DFT results

ordered Sn0.2Si0.8C [P3m1] | DFT (PBE) | E_form 0.05 eV per atom
LiAgCu [Imma] | DFT (PBEsol) | E_form 0.01 eV per atom
ZrSiO [P4/nmm] | DFT-LDA (remark: doubtful: it includes the strain energy of another functional's geometry) | E_form -2.05 eV per atom
LiAgCl2 [P4/mmm] | PET-MAD-S 1.6 (machine-learned potential) | E_form -1.34 eV per atom
KAu3NI [P3m1] | DFT (PBE) (remark: doubtful: it includes the strain energy of another functional's geometry) | E_form 0.15 eV per atom
Al4Te2SeS [P3m1] | PBEsol+D3(BJ) (remark: doubtful: it includes the strain energy of another functional's geometry) | E_form -0.48 eV per atom
CsMgCl3 [P63/mmc] | DFT (PBEsol) | E_form -2.04 eV per atom
ScGaAl2N4 [P3m1] | DFT (PBEsol) | E_form -1.29 eV per atom
Cd3Zn3SeTe5 [Cm] | DFT (PBEsol) | E_form -0.39 eV per atom
CuSbF2Br2 [Pmn21] | PBE+D3(BJ) | E_form -1.17 eV per atom
CaGaAlTe4 [I222] | MACE-MPA-0 (machine-learned potential) | E_form -0.74 eV per atom
HfZrVO6 [P3m1] | DFT (PBEsol) | E_form -3.06 eV per atom
PbSiGe2 [P-4m2] | r2SCAN+SOC (remark: doubtful: it includes the strain energy of another functional's geometry) | E_form 0.23 eV per atom
manganese silicide [P63/mmc], initialized in the wurtzite phase | DFT (PBEsol) | E_form 0.31 eV per atom; vs measured: MnSi (P213): formation enthalpy = -58.62 kJ/mol
AgAlSSe [Cc] | r2SCAN meta-GGA | E_form -0.83 eV per atom
HfTiTa2Si8 [Pm] | PET-OMAD-S (machine-learned potential) | E_form -0.54 eV per atom
BaSrHfZrO6 [F-43m] | SevenNet-l3i5 (machine-learned potential) | E_form -3.29 eV per atom
ScHf4AlN2 [P-6m2] | DFT (PBEsol) | E_form -1.10 eV per atom
ordered Si0.5Ge0.5 [P63/mmc] | PBE+SOC (remark: doubtful: it includes the strain energy of another functional's geometry) | E_form 0.36 eV per atom
Sr3Si2As4 [C2/c] | DFT-LDA (remark: doubtful: it includes the strain energy of another functional's geometry) | E_form -0.85 eV per atom
Ge2ZrHfO6 [P4/mmm] | DFT (PBE) | E_form -2.06 eV per atom
In4AlP4As [Imm2] | DFT-LDA | E_form -0.28 eV per atom
MoReSe4 [P-6m2] | optB88-vdW (remark: doubtful: it includes the strain energy of another functional's geometry) | E_form -0.35 eV per atom
Sr2HfMnO6 [I4/m] | DFT-LDA (remark: doubtful: it includes the strain energy of another functional's geometry) | E_form -3.21 eV per atom
HgSnSeTe [P4/mmm] | DFT (PBE) (remark: doubtful: it includes the strain energy of another functional's geometry) | E_form -0.20 eV per atom
NaMgF3 [Pnma] | DFT-LDA (remark: doubtful: it includes the strain energy of another functional's geometry) | E_form -3.48 eV per atom; vs measured: formation enthalpy = -1702 kJ/mol (powder, 298 K, precipitation calorimetry)
La3Co4Si4 [Immm] | DFT (PBE) | E_form -0.63 eV per atom
TaTiSi4 [Amm2] | DFT (PBE) | E_form -0.41 eV per atom
Sn2CSi [P-4m2] | TPSS | E_form 0.62 eV per atom
Pb2Zn2SeTe3 [R3m] | DFT (PBEsol) (remark: doubtful: it includes the strain energy of another functional's geometry) | E_form -0.27 eV per atom
HfPbGe2 [P-4m2] | PET-OMAD-S (machine-learned potential) | E_form 0.41 eV per atom
beta-trisilicon tetranitride [P63/m], initial symmetry P63/m | PBE+D3 (remark: doubtful: it includes the strain energy of another functional's geometry) | E_form -1.23 eV per atom; vs measured: formation enthalpy = -828 kJ/mol, or -1.226 eV/atom (powder, 298.15 K, fluorine combustion calorimetry)